## BaSrSb2O6 (Cm)
r2SCAN results
formation enthalpy: -2.25 eV per atom

## LaCeCu2Ge2 (P-6m2)
LDA results
formation enthalpy: -0.60 eV per atom

## MoRu5Si4 (P4/mmm)
HSE06 results
formation enthalpy: -0.70 eV per atom

## Rh6Zn3Al2Ga (Cmmm)
r2SCAN results
formation enthalpy: -0.80 eV per atom

## Ir2CuAl4 (R-3m)
SCAN results
remark: doubtful: it includes the strain energy of another functional's geometry
formation enthalpy: -0.88 eV per atom

## HfMn2Al5 (I4/mmm)
MS-B86bl results
remark: doubtful: it includes the strain energy of another functional's geometry
formation enthalpy: -0.37 eV per atom

## AgAlSiS4 (C2)
r2SCAN results
formation enthalpy: -0.80 eV per atom

## rock-salt HgO, started as I4/mmm
MS-PBEl results
formation enthalpy: -0.01 eV per atom
expt.: HgO (Pnma): formation enthalpy -90.8 kJ/mol (298 K)

## Sr2MgTe3 (P-3m1), P-3m1 order with 17% unlike pairs
r2SCAN results
formation enthalpy: -1.64 eV per atom

## Cs2BaCdAs2 (I4mm)
PBEsol results
formation enthalpy: -0.57 eV per atom

## TiSi3VC5 (P3m1)
MACE-MPA-0 (machine-learned potential) results
formation enthalpy: -0.15 eV per atom

## AlAs (I4/mmm)
HSE06 results
remark: doubtful: it includes the strain energy of another functional's geometry
formation enthalpy: -0.29 eV per atom
expt.: AlAs (F-43m): formation enthalpy -120 kJ/mol (298 K, thermochemical tables)

## Fe3Co2 (P-3m1)
RPA@PBEsol results
remark: doubtful: it includes the strain energy of another functional's geometry
formation enthalpy: 0.24 eV per atom

## ScAu6Bi (P4/mmm)
HSE06 results
remark: doubtful: it includes the strain energy of another functional's geometry
formation enthalpy: -0.24 eV per atom

## TaIrCuIn (F-43m)
r2SCAN results
formation enthalpy: -0.25 eV per atom

## Hf2Rh2Zn (Immm)
LAK results
remark: doubtful: it includes the strain energy of another functional's geometry
formation enthalpy: -0.67 eV per atom

## ordered TiBr2.5Cl0.5 (Amm2)
r²SCAN+D3(BJ) results
formation enthalpy: -1.69 eV per atom

## Cd4ZnSe3STe (C2), C2 order with 40% unlike pairs
HSE06 results
formation enthalpy: -0.72 eV per atom

## ordered Rb0.5Na2.5As (P3m1)
MACE-MPA-0 (machine-learned potential) results
formation enthalpy: -0.37 eV per atom

## CO2-III (Cmce)
LDA results
remark: doubtful: it includes the strain energy of another functional's geometry
formation enthalpy: -1.41 eV per atom

## CuP2VS6 (P2/c)
r²SCAN+D3(BJ) results
remark: not the ground state
formation enthalpy: -0.58 eV per atom

## Pt7Ge3Si (P-6m2)
MACE-MPA-0 (machine-learned potential) results
formation enthalpy: -0.33 eV per atom

## Zr3S3Se2Te (P3m1)
HSE06+D3(BJ) results
remark: doubtful: it includes the strain energy of another functional's geometry
formation enthalpy: -1.59 eV per atom

## PbLa2Se3 (P-3m1)
LDA results
remark: doubtful: it includes the strain energy of another functional's geometry
formation enthalpy: -1.46 eV per atom